DFT results

## Ta₂TiMo₉ intermetallic (Immm)
DFT-PBEsol results
mean atomic volume: 16 Å³ per atom

## GdIr2Si2 (I4/mmm)
PET-OMat-S (machine-learned potential) results
mean atomic volume: 17 Å³ per atom

## CdPtIn intermetallic (F4̄3m)
HISS results
mean atomic volume: 22 Å³ per atom

## FeGa₃ intermetallic (P4₂/mnm)
DFT-HSE06 results
mean atomic volume: 15 Å³ per atom
expt.: volume 16.12 Å³/atom (diffraction)

## NbGa intermetallic (Cmcm)
DFT-PBEsol results
mean atomic volume: 16 Å³ per atom

## Pt₄SeS₃ (I4̄2m)
SG4 results
mean atomic volume: 19 Å³ per atom

## scandium zirconium nitride Sc₂ZrN₃ (Immm), -1.5% uniaxial strain parallel to [010]
HSE12s results
mean atomic volume: 11 Å³ per atom

## BiSbTe₃ (P2/m), at 0.5 GPa
r²SCAN+D4 results
mean atomic volume: 34 Å³ per atom